According to HSE, boron orthophosphate (BPO4) (Pc) has a theoretical smallest direct band-gap energy E_g,dir of 9.29 eV, a ρ of 2.75 g/cm^3 and a signed distance to the hull of all other phases (positive above) of 7 meV per atom. As measured, BPO4 (I-4) has a density of 2.81 g/cm³.
At the r2SCAN+rVV10 level, CsKTa2Se6 (Cm) shows a formation energy per atom of -1.1 eV/atom.
According to r²SCAN, Rb2CuSb (Cmcm) (temperature: 300, doping: 18) has a N_v*K* (n-type, n = 10¹⁸ cm⁻³, T = 300 K) of 1.0, an n-type PF_best/PF_worst at 300 K and the optimal doping for the best axis of 2.1, a Fermi surface complexity factor at a hole concentration of 10¹⁸ cm⁻³ and 300 K of 1.6 and a peak σS² along the most favourable axis relative to σS² along the least favourable axis at equal p-type doping (300 K) of 12.3.
At the r²SCAN level, dithallium carbonate (Tl2CO3) (Cmc21) shows a net spin moment of 0.0 Bohr magnetons per atom.
At the HSE level, Ge4Te3Se (R3m) shows a theoretical VBM–CBM gap of 0.5 eV.
At the DD-r2SCANH with spin-orbit coupling level, LiLuGe2O6 (P-31c) shows a theoretical VBM–CBM gap of 7.5 eV.
At the the RPA on the volume (on PBEsol's orbitals) level, rock-salt rubidium fluoride (Fm-3m) shows a V_0 (RPA) of 22.28 A^3/atom. As measured, it has a volume of 22.43 Å³/atom (diffraction).
According to r2SCANh, Zn2Si2AsP3 (P2221) has a formation energy per atom of -0.4 eV/atom.
According to r²SCAN, Mn2GeRuO6 (R3) has a maximum on-site magnetic moment of 3.93 Bohr magnetons, a saturation magnetic polarisation J_s of 0.89 T and a magnetic energy difference ΔE = E_other − E_FM (lowest-energy other order) of 21 meV per magnetic atom.
According to r2SCAN+rVV10, KVOF3 (Pc) has a volume of 14 A^3/atom.
At the r²SCAN level, LuCoGe3 (Cmmm) shows a volume of 17 A^3/atom.
According to GGA-PBE, HoTa4C5 (R-3m) has a volume of 12 A^3/atom.
According to r²SCAN, U3Rh2AuZn3 (P-62m) (element: H) has a mean binding energy of hydrogen atoms occupying interstitial voids of 0.08 eV/atom, a relative volume change on filling with hydrogen of 5.5 %, a number of H atoms inserted per formula unit of 2, an E_hull of the H-filled phase (that phase excluded from the hull) of 87 meV per atom and an average volume change per H atom added of 4.9 Å³.
At the r2SCAN+U level, iron(III) molybdate (Fe2Mo3O12) (Imm2) shows a formation energy per atom of -1.8 eV/atom. In experiments on Fe2Mo3O12 (P21/c), the formation enthalpy is -702 kcal/mol (298 K).
According to HSE, CoO (P63/mmc) has a volume of 10 A^3/atom. As measured, CoO (Fm-3m) has a volume of 9.65 Å³/atom (diffraction).
At the HSE level, Ba3Lu4O9 (R3) shows a net spin moment of 0.0 Bohr magnetons per atom.